Calculated properties

Sb6Se4Te5 [C2/m], 2D sheet, 2 layers by r2SCAN+D3(BJ) => cleavage energy 0.30 J/m2
Y9Al3N2 [P-3m1], neutral Al-on-N antisite, 28-atom cell by hybrid DFT (HSE06) => density of states within about 0.4 eV of the Fermi level 0.547 states/eV per atom
BaPt4Al4, (101) film, about 8 Å thick (on the ordered crystal's own axes), with Ga for the outermost Al by HISS+SOC => calculated band gap 0.00 eV
Ti2WMn3 [P4/mmm], Fe dopant on a Mn site (8-fold site), 8.33% Fe by DFT (PBEsol) => spin polarisation near the Fermi level -6.99 %
MoPt2Ge3 [Pmc21], (110) surface, 10.1 Å film by DFT (r2SCAN) => surface energy 1.60 J/m2
Cs3NbO8 [I-42m], neutral O vacancy (site 1 of 2), 24-atom cell by GAM => calculated widest gap near the Fermi level 2.735 eV, calculated gap between filled and empty levels 2.735 eV
palladium selenite [C2/m] by hybrid DFT (HSE06) => calculated band gap 2.51 eV; vs lab value: PdSeO3 (P21/m): optical gap 2.71 eV (nanostructure, 2 layers, UV-vis absorption)
cobalt [P6/mmm] by WC => net magnetic moment 1.61 μB/atom; vs lab value: Co (P63/mmc): saturation moment per atom 1.716 μB (extrapolated to 0 K)
Mn9SiGe2 [P-3m1] by PET-OMat-S (machine-learned potential) => transverse speed of sound in a polycrystal 3.008 km/s, elastic Debye temperature 436.5 K
Sr5Si2Bi [I4/mcm], neutral vacant Si site, 32-atom cell by vdW-DF3-opt2 => density of states within about 0.4 eV of the Fermi level 0.470 states/eV per atom
YAuIn [P-62m] by r2SCAN+SOC (remark: doubtful) => density of states within about 0.2 eV of the Fermi level 0.339 states/eV per atom
Rb3BAs2 [C2/c], (110)-oriented surface, 13.0 Å film by HISS => electron affinity 1.29 eV
Ag6SiSO8 [I41/amd] by hybrid DFT (HSE06) => calculated widest gap near the Fermi level 1.078 eV, calculated gap between filled and empty levels 0.904 eV
Sn3S2SeTe3 [R3] by SCAN => calculated band gap 0.00 eV
MnHfSb2 [P-3m1], (10-10)-oriented surface, 10.3 Å film by hybrid DFT (HSE06) => calculated band gap 0.00 eV
K3LaBr6 [R-3], (11-20)-oriented surface, 12.4 Å film by hybrid DFT (HSE06) => ionization energy 6.93 eV